Relaxed structures from a DFT study of 2H-WSe2 (P63/mmc) with Cl on 6.25% of the Se sites (2.0×10²¹ cm⁻³); bulk layered crystal, periodic array of neutral dopants, at the undoped r2SCAN+rVV10 lattice

They can include metastable forms, forms that only their symmetry keeps from distorting, and reference structures, such as a clean host or a free molecule. Many lattices were held, and may come from another functional.

A doped cell (W8Se15Cl), relaxed in r2SCAN+rVV10 on the undoped crystal's lattice:
{"group": "P3m1", "cell": {"a": 6.6, "c": 13.151}, "sites": [["Cl", "1b", "1/3", "2/3", 0.6277], ["Se", "1a", 0, 0, 0.1237], ["Se", "1a", 0, 0, 0.3776], ["Se", "1b", "1/3", "2/3", 0.8737], ["Se", "3d", 0.0003, 0.5002, 0.3777], ["Se", "3d", 0.3318, 0.1659, 0.6211], ["Se", "3d", 0.3346, 0.1673, 0.8775], ["Se", "3d", 0.5, 0.0001, 0.1236], ["W", "1a", 0, 0, 0.7493], ["W", "1b", "1/3", "2/3", 0.2505], ["W", "3d", 0.3332, 0.1666, 0.2507], ["W", "3d", 0.5047, 0.0094, 0.7497]]}
